crystal & symmetry & case & method & remark & result & measured \\
\hline
monoclinic MnC2N2S2 & #12 & moments aligned in the same direction & r2SCAN+D3(BJ) & - & largest spin moment on one atom 4.433 μB & MnC2N2S2 (C2/m): ordered moment 4.02 μB (for Mn, 1.5 K, neutron powder diffraction) \\
cubic Ti$_6$Ga$_2$C & Fm-3m & - & optPBE-vdW & - & density of states within about 0.2 eV of the Fermi level 1.253 states/eV per atom; spin polarisation near the Fermi level -26.10 %; largest spin moment on one atom 0.230 μB & - \\
Al2NbVO8 & Pmma & - & PBEsol & doubtful & mean electron effective mass 3.71 m_e & - \\
Ba4Bi2S & I4/mmm & at 4.5 GPa & SG4 & doubtful: the gap is so narrow that the bands may be inverted & mean electron effective mass 0.29 m_e & - \\
CdNi2Br6 & P-31m & - & rVV10 & doubtful & hole mass (harmonic mean over directions) 0.943 m_e & - \\
monoclinic C$_6$H$_{14}$Cl$_4$CoSb$_2$ & P2$_1$/c & - & r2SCAN+rVV10 & - & formation energy -0.21 eV/atom & - \\
L21 TiCo$_2$Al & - & uniaxially strained by +3% along [001] & PBEsol & - & volume 12.0 Å³/atom & - \\
monoclinic YAgGa & C2/m & - & BEEF-vdW & - & volume 21.7 Å³/atom & - \\